DFT results

AM05 predicts that HfZrN2 in P4/mmm has a calculated band gap E$_{g}$ of 0.0 eV.
SevenNet-l3i5 (machine-learned potential) gives Mg$_{2}$Ag$_{2}$CO in R3m, #160 an atomic volume of 16 Å³ per atom.
PBEsol predicts that ordered Mg$_{0.25}$Zn$_{0.75}$O in R3m, #160 (under uniaxial strain of -3% in the [1$\bar{1}$00] direction) (remark: doubtful: the differences between the cells may be largely numerical noise or rounding) has a directionally averaged hole effective mass (harmonic mean) of 0.560 m_e.
PBE predicts that ordered AlP$_{0.75}$As$_{0.25}$ in Amm2, #38 has an E$_{f}$ of -0.6 eV/atom.
r2SCAN gives antifluorite Mg2Sn in Fm-3m an atomic volume of 26 Å³ per atom. Experimentally, Mg2Sn (Fm-3m) has a volume of 25.73 Å³/atom (diffraction).
PBEsol predicts that tetragonal PdO in P4$_{2}$/mmc, #131 has a c$_{44}$ of 28.05 GPa, a Poisson's ratio ν$_{H}$ in the Hill approximation of 0.408, a speed of sound (longitudinal, polycrystalline) of 5.291 km/s, a speed of sound (shear waves, polycrystal) of 2.087 km/s and a Debye temperature from elastic constants of 305.2 K.
PBE gives B2NSb in P-6m2 (on the lattice of B2NAs) a calculated band gap E$_{g}$ of 0.0 eV.
PET-OMat-S (machine-learned potential) predicts that ordered Hf$_{0.5}$Zr$_{0.5}$MoN$_{2}$ in Pmm2, #25 (Pmm2 atomic arrangement with 62% mixed pairs) has an atomic volume of 11 Å³ per atom.
SCAN predicts that CrCS in Pmn2$_{1}$, #31 has an electronic DOS in a window of about ±0.2 eV centered on the Fermi energy of 0.634 states/eV per atom.
PBEsol gives the palladium ruthenium nickel germanide Pd$_{2}$RuNiGe$_{2}$ in P$\bar{6}$m2, #187 (external pressure of 7.5 GPa) a (V − V$_{0}$)/V$_{0}$ of -3.371 %.
PBEsol predicts that FeSi-type OsSi in P2$_{1}$3, #198 has a c$_{44}$ of 158.6 GPa and a Poisson's ratio ν$_{H}$ in the Hill approximation of 0.339.
PBEsol predicts that C11b MoSi$_{2}$ has a total DOS at the Fermi energy of 0.083 states/eV per atom.
PET-OMat-S (machine-learned potential) predicts that intermetallic LuYCo$_{4}$ in F$\bar{4}$3m, #216 (under uniaxial strain of -2% in the [110] direction) has an atomic volume of 15 Å³ per atom.
MACE-MPA-0 (machine-learned potential) gives an isolated sheet of zirconium vanadium tungsten selenide Zr$_{2}$VWSe$_{8}$ (in-plane strain: +2.4%, biaxial) (remark: not the ground state) a total energy per atom referenced to zero strain of 9.112 meV atom⁻¹ and a mean in-plane stress (σ$_{xx}$ + σ$_{yy}$)/2 (negative in compression) of 1.516 N/m.
PBEsol predicts that intermetallic AgZn in P4/mmm, #123 (Cmmm symmetry prior to relaxation) (remark: doubtful) has a Fermi velocity averaged over the Fermi surface of 14.11 10⁵ m/s.
PET-OMat-S (machine-learned potential) gives Hf$_{5}$TaC$_{4}$Si$_{2}$ in P$\bar{3}$m1, #164 an atomic volume of 14 Å³ per atom.
SevenNet-0+D3(BJ) (machine-learned potential) predicts that the indium aluminum oxide InAlO$_{3}$ in R32, #155 (R32 atomic arrangement with 12% mixed pairs) has an E$_{f}$ of -2.3 eV/atom.
revPBE predicts that CuBiTeSe in Pmc21 (+1% biaxial strain in the (100) plane) has an atomic volume of 32 Å³ per atom.
PBE+D3 predicts that the indium gold oxide InAuO in Cmme, #67 (external pressure of 9 GPa) has an atomic volume of 17 Å³ per atom.
PBEsol predicts that LiAgIn2Se4 in I-4 has an E$_{f}$ of -0.6 eV/atom.
PBE+D3 predicts that the lanthanum bismuth indium oxide LaBiIn$_{2}$O$_{6}$ in P$\bar{3}$m1, #164 has an atomic volume of 16 Å³ per atom.
PBE gives bcc Fe in Im-3m a c$_{12}$ of 152.6 GPa, a c$_{44}$ of 98.02 GPa and a maximum local spin moment of 2.160 Bohr magnetons. In the lab, Fe (Im-3m) shows a C12 of 141 GPa (α, bcc, single crystal, 298 K), a C44 of 112 GPa (α, single crystal, 293 K, ultrasonic) and an ordered moment of 2.2 μB (bcc, for Fe, 0 K, neutron diffraction).
PBEsol predicts that an isolated sheet of ordered BiAsSe$_{0.5}$Te$_{2.5}$ (in the Bi$_{2}$Sb$_{2}$SeTe$_{5}$ lattice) (remark: doubtful) has an ionisation energy of 5.1 eV.
EAM (force field) gives intermetallic MoFe in Cmme, #67 (under uniaxial strain of -1% in the [100] direction) a total energy per atom referenced to zero strain of 0.976 meV atom⁻¹ and an applied uniaxial stress (σ > 0 for tension) of -2.247 GPa.
PET-OMAD-S+D3(BJ) (machine-learned potential) gives ZrGe$_{2}$N$_{4}$ in R3m, #160 (under uniaxial strain of +1.5% in the [0001] direction) a total energy per atom referenced to zero strain of 1.778 meV atom⁻¹ and an applied uniaxial stress (σ > 0 for tension) of 3.466 GPa.
MACE-MPA-0 (machine-learned potential) predicts that ordered Ba$_{0.5}$Ca$_{0.5}$HfO$_{3}$ in P4/mmm, #123 has a K$_{0}$ of 164 GPa.
MACE-MPA-0 (machine-learned potential) predicts that intermetallic Fe$_{5}$Rh$_{4}$Ir in P4/m, #83 (remark: without LO-TO splitting) has a top zone-centre optical mode of 240 1/cm.
PBE predicts that beta-tridymite SiO2 in P63/mmc (+2.25% shear strain between [0001] and [1-100]) has a conduction-band effective mass of 0.59 m_e. When SiO2 (amorphous) is measured, the electron mass is 0.5 m_e (film, tunnelling effective mass, thermally grown thin oxide, Fowler-Nordheim tunnelling).
PBEsol gives Ni$_{3}$Li$_{2}$SbO$_{8}$ in R$\bar{3}$m, #166 ((0001) plane strained biaxially by +4.5%, remaining dimensions unchanged) an average nearest-neighbor distance ⟨d$_{NN}$⟩ of 2.000 angstrom, a shortest bond length from Sb to its first coordination sphere of 2.023 angstrom and a distance from Sb to its farthest first-shell neighbor of 2.023 angstrom.
SCAN gives Mn3GaN in Pm-3m (no spin) (remark: doubtful: it includes the strain energy of another functional's geometry) an energy relative to the FM-initialized state of 431.3 meV per Mn atom.
optB88-vdW gives the titanium platinum ruthenium silicide Ti$_{4}$Pt$_{3}$RuSi$_{8}$ in Pm, #6 (remark: doubtful: it includes the strain energy of another functional's geometry) an E$_{f}$ of -0.4 eV/atom.
LDA predicts that the calcium aluminum hafnium oxide CaAl$_{2}$HfO$_{6}$ in R32, #155 has a conduction-band effective mass of 0.76 m_e.